{"compound": "Zn2ZrTi2SnO10", "space_group": "Cm, monoclinic", "method": "PBEsol", "Hill shear modulus [GPa]": 51.72, "isotropic Young's modulus in the Voigt–Reuss–Hill (VRH) scheme [GPa]": 140.4, "frequency of the highest optical mode at Γ in the computed cell [cm⁻¹]": 766.9, "ΔH_mix relative to Zn2ZrTi3O10 (Cm) and Zn2ZrSn3O10 (Cm) [meV atom⁻¹]": 21.19, "ν (Hill average)": 0.358, "aggregate compressional wave velocity VP [km s⁻¹]": 6.819}
{"compound": "Au5Cu3", "space_group": "P4/mmm, tetragonal", "method": "EAM (force field)", "Hill shear modulus [GPa]": 35.12, "isotropic Young's modulus in the Voigt–Reuss–Hill (VRH) scheme [GPa]": 97.22, "C11 [GPa]": 200.4, "C12 [GPa]": 105.6, "C13 [GPa]": 129.8, "C33 [GPa]": 141.8}
{"compound": "Ga6TeSe2S3", "space_group": "P3m1, trigonal", "method": "PET-OMat-S+D3(BJ) (machine-learned potential)", "Hill shear modulus [GPa]": 18.91, "isotropic Young's modulus in the Voigt–Reuss–Hill (VRH) scheme [GPa]": 47.26, "C11 [GPa]": 93.31, "C12 [GPa]": 22.69, "C13 [GPa]": 11.13, "C33 [GPa]": 37.39}
{"compound": "La2YLuO4Te2", "space_group": "Amm2", "method": "SevenNet-l3i5 (machine-learned potential)", "Hill shear modulus [GPa]": 16.46, "isotropic Young's modulus in the Voigt–Reuss–Hill (VRH) scheme [GPa]": 45.44, "frequency of the highest optical mode at Γ in the computed cell [cm⁻¹]": 542.0, "ΔH_mix relative to LaYO2Te (I4mm) and LaLuO2Te (I4mm) [meV atom⁻¹]": -0.240, "ν (Hill average)": 0.380, "aggregate compressional wave velocity VP [km s⁻¹]": 3.520}
{"compound": "SrY2O4", "space_group": "Cmcm, orthorhombic", "method": "SevenNet-0 (machine-learned potential)", "Hill shear modulus [GPa]": 50.32, "isotropic Young's modulus in the Voigt–Reuss–Hill (VRH) scheme [GPa]": 131.1, "ν (Hill average)": 0.303, "aggregate compressional wave velocity VP [km s⁻¹]": 5.904, "transverse sound velocity vt of the polycrystalline aggregate [km s⁻¹]": 3.139, "θD^el [K]": 420.6, "measured": "SrY2O4 (Pnma): shear modulus = 64 GPa (polycrystal, 99% dense, ultrasonic pulse-echo), Young's modulus = 162 GPa (polycrystal, 298 K, 98.8% dense, ultrasonic pulse-echo), longitudinal speed of sound = 6.175 km/s (polycrystal, 99% dense, ultrasonic pulse-echo), transverse speed of sound = 3.479 km/s (polycrystal, 99% dense, ultrasonic pulse-echo), Debye temperature = 471 K (polycrystal, 99% dense, from elastic constants, from ultrasonic speeds of sound)"}
{"compound": "TiRu6Si5", "space_group": "Cmmm, orthorhombic", "method": "PET-OMat-S (machine-learned potential)", "Hill shear modulus [GPa]": 109.9, "isotropic Young's modulus in the Voigt–Reuss–Hill (VRH) scheme [GPa]": 286.1, "ν (Hill average)": 0.302, "aggregate compressional wave velocity VP [km s⁻¹]": 6.743, "transverse sound velocity vt of the polycrystalline aggregate [km s⁻¹]": 3.590, "θD^el [K]": 509.2}
{"compound": "BeSiP2", "space_group": "I-42d, tetragonal", "method": "GAM", "Hill shear modulus [GPa]": 75.86, "isotropic Young's modulus in the Voigt–Reuss–Hill (VRH) scheme [GPa]": 179.4, "C11 [GPa]": 170.7, "C12 [GPa]": 52.60, "C13 [GPa]": 56.30, "C33 [GPa]": 176.8}
{"compound": "HAlTeO5", "space_group": "C2/c", "method": "r2SCAN", "Hill shear modulus [GPa]": 43.78, "isotropic Young's modulus in the Voigt–Reuss–Hill (VRH) scheme [GPa]": 108.9, "ν (Hill average)": 0.243, "aggregate compressional wave velocity VP [km s⁻¹]": 5.511, "transverse sound velocity vt of the polycrystalline aggregate [km s⁻¹]": 3.210, "θD^el [K]": 469.6}
{"compound": "Ga4Al3InAs6Sb2", "space_group": "Cm, monoclinic", "method": "PET-MAD-S 1.6 (machine-learned potential)", "Hill shear modulus [GPa]": 34.76, "isotropic Young's modulus in the Voigt–Reuss–Hill (VRH) scheme [GPa]": 87.50, "frequency of the highest optical mode at Γ in the computed cell [cm⁻¹]": 348.6, "ΔH_mix relative to Ga2Al2As3Sb (Cmm2) and Ga2In2As3Sb (Cmm2) [meV atom⁻¹]": 5.843, "ν (Hill average)": 0.259, "estimated Vickers hardness (empirical correlation) [GPa]": 5.248}
{"compound": "KMgSbBr5Cl", "space_group": "P1, triclinic", "method": "r2SCAN", "Hill shear modulus [GPa]": 6.25, "isotropic Young's modulus in the Voigt–Reuss–Hill (VRH) scheme [GPa]": 16.43, "ΔH_mix relative to KMgSbCl6 (P312) and KMgSbBr6 (P312) [meV atom⁻¹]": -0.252, "ν (Hill average)": 0.315, "aggregate compressional wave velocity VP [km s⁻¹]": 2.620, "transverse sound velocity vt of the polycrystalline aggregate [km s⁻¹]": 1.361}
{"compound": "TiTaNbMn3", "space_group": "I4/mmm, tetragonal", "method": "MACE-MPA-0 (machine-learned potential)", "Hill shear modulus [GPa]": 90.44, "isotropic Young's modulus in the Voigt–Reuss–Hill (VRH) scheme [GPa]": 240.1, "frequency of the highest optical mode at Γ in the computed cell [cm⁻¹]": 286.5, "ΔH_mix relative to TiNb2Mn3 (P4/mmm) and TiTa2Mn3 (P4/mmm) [meV atom⁻¹]": -0.400, "ν (Hill average)": 0.327, "aggregate compressional wave velocity VP [km s⁻¹]": 6.061}
{"compound": "BaSr2TeS2", "space_group": "Cc, monoclinic", "method": "MACE-MPA-0 (machine-learned potential)", "Hill shear modulus [GPa]": 23.64, "isotropic Young's modulus in the Voigt–Reuss–Hill (VRH) scheme [GPa]": 58.71, "frequency of the highest optical mode at Γ in the computed cell [cm⁻¹]": 210.7, "ΔH_mix relative to BaSr2S3 (C2/c) and BaSr2Te3 (C2/c) [meV atom⁻¹]": 38.30, "ν (Hill average)": 0.242, "aggregate compressional wave velocity VP [km s⁻¹]": 4.074}
{"compound": "Sr2MgNiIn6", "space_group": "P-3m1, trigonal", "method": "SevenNet-0 (machine-learned potential)", "Hill shear modulus [GPa]": 11.44, "isotropic Young's modulus in the Voigt–Reuss–Hill (VRH) scheme [GPa]": 31.29, "C11 [GPa]": 61.08, "C12 [GPa]": 35.80, "C13 [GPa]": 30.52, "C33 [GPa]": 44.69}
{"compound": "ScBi4SbTe9", "space_group": "Cm, monoclinic", "method": "SevenNet-l3i5+D3(BJ) (machine-learned potential)", "Hill shear modulus [GPa]": 15.95, "isotropic Young's modulus in the Voigt–Reuss–Hill (VRH) scheme [GPa]": 41.54, "ν (Hill average)": 0.302}
{"compound": "WC-type VN", "method": "PET-MAD-S 1.6 (machine-learned potential)", "Hill shear modulus [GPa]": 259.0, "isotropic Young's modulus in the Voigt–Reuss–Hill (VRH) scheme [GPa]": 602.8, "C11 [GPa]": 626.4, "C12 [GPa]": 140.7, "C13 [GPa]": 83.67, "C33 [GPa]": 832.0, "measured": "VN (NaCl type, Fm-3m): shear modulus = 142 GPa, Young's modulus = 357 GPa"}
{"compound": "SrGeN2", "space_group": "P21/c", "method": "PBEsol", "Hill shear modulus [GPa]": 30.36, "isotropic Young's modulus in the Voigt–Reuss–Hill (VRH) scheme [GPa]": 82.41, "ν (Hill average)": 0.357, "aggregate compressional wave velocity VP [km s⁻¹]": 5.126, "transverse sound velocity vt of the polycrystalline aggregate [km s⁻¹]": 2.416}
{"compound": "FeCoPd4", "space_group": "P4/mmm", "method": "PET-OMat-S (machine-learned potential)", "Hill shear modulus [GPa]": 65.46, "isotropic Young's modulus in the Voigt–Reuss–Hill (VRH) scheme [GPa]": 169.7, "C11 [GPa]": 245.9, "C12 [GPa]": 61.01, "C13 [GPa]": 110.6, "C33 [GPa]": 192.6}
{"compound": "Ba4ZnAg2Al", "space_group": "Pmm2, orthorhombic", "method": "PET-OMat-S (machine-learned potential)", "Hill shear modulus [GPa]": 7.13, "isotropic Young's modulus in the Voigt–Reuss–Hill (VRH) scheme [GPa]": 19.16, "frequency of the highest optical mode at Γ in the computed cell [cm⁻¹]": 212.3, "ν (Hill average)": 0.343, "aggregate compressional wave velocity VP [km s⁻¹]": 2.496, "transverse sound velocity vt of the polycrystalline aggregate [km s⁻¹]": 1.221}
{"compound": "AuAg5Zn6", "space_group": "C2/m, monoclinic", "method": "PET-MAD-S 1.6 (machine-learned potential)", "remark": "doubtful", "Hill shear modulus [GPa]": 21.43, "isotropic Young's modulus in the Voigt–Reuss–Hill (VRH) scheme [GPa]": 59.68, "ν (Hill average)": 0.393, "aggregate compressional wave velocity VP [km s⁻¹]": 3.479, "transverse sound velocity vt of the polycrystalline aggregate [km s⁻¹]": 1.462, "θD^el [K]": 197.1}
{"compound": "YScO3", "space_group": "Pmn21, orthorhombic", "method": "r2SCAN", "Hill shear modulus [GPa]": 62.42, "isotropic Young's modulus in the Voigt–Reuss–Hill (VRH) scheme [GPa]": 165.5, "ΔH_mix relative to Sc2O3 (Pnma) and Y2O3 (Pnma) [meV atom⁻¹]": 35.53, "transverse sound velocity vt of the polycrystalline aggregate [km s⁻¹]": 3.471, "θD^el [K]": 510.8}
{"compound": "LiLuSe2", "space_group": "R-3m, rhombohedral", "method": "HISS", "Hill shear modulus [GPa]": 29.77, "isotropic Young's modulus in the Voigt–Reuss–Hill (VRH) scheme [GPa]": 73.76, "C11 [GPa]": 109.8, "C12 [GPa]": 27.91, "C13 [GPa]": 20.44, "C33 [GPa]": 75.08}
{"compound": "Pb2Cd2Sn4Te7S", "space_group": "Cm, monoclinic", "method": "PET-OMat-S (machine-learned potential)", "Hill shear modulus [GPa]": 11.96, "isotropic Young's modulus in the Voigt–Reuss–Hill (VRH) scheme [GPa]": 30.61, "frequency of the highest optical mode at Γ in the computed cell [cm⁻¹]": 209.3, "ΔH_mix relative to PbCdSn2Te4 (Imma) and PbCdSn2S4 (Imma) [meV atom⁻¹]": 4.247, "ν (Hill average)": 0.280, "aggregate compressional wave velocity VP [km s⁻¹]": 2.460}
{"compound": "Rb2K2CdP2", "space_group": "R-3m", "method": "MACE-MPA-0 (machine-learned potential)", "Hill shear modulus [GPa]": 5.94, "isotropic Young's modulus in the Voigt–Reuss–Hill (VRH) scheme [GPa]": 15.59, "C11 [GPa]": 21.89, "C12 [GPa]": 10.03, "C13 [GPa]": 6.30, "C33 [GPa]": 37.46}
{"compound": "Y3LuN2Bi2", "space_group": "Imma, orthorhombic", "method": "MACE-MPA-0 (machine-learned potential)", "Hill shear modulus [GPa]": 31.85, "isotropic Young's modulus in the Voigt–Reuss–Hill (VRH) scheme [GPa]": 83.27, "frequency of the highest optical mode at Γ in the computed cell [cm⁻¹]": 504.9, "ΔH_mix relative to Y2NBi (P4/nmm) and Lu2NBi (P4/nmm) [meV atom⁻¹]": 18.29, "ν (Hill average)": 0.307, "aggregate compressional wave velocity VP [km s⁻¹]": 3.784}